Sr2MnO3Cl (P4/nmm): calculated and measured properties

Volume: calculated: PBE+U 16.43 Å³/atom; r2SCAN+U 15.76 Å³/atom; PET-OMat-S (machine-learned potential) 16.43 Å³/atom; DFT (r2SCAN) 15.7 Å³/atom; DFT-PBE 16.28 Å³/atom; DFT-PBEsol 15.27 Å³/atom | measured: 15.54 Å³/atom (diffraction); 15.60 Å³/atom (diffraction)
Lattice constant c: calculated: DFT (r2SCAN) 14.65 Å | measured: 14.771 Å (diffraction); 14.737 Å (diffraction)
Lattice constant a: calculated: DFT (r2SCAN) 3.873 Å | measured: 3.845 Å (diffraction); 3.842 Å (diffraction)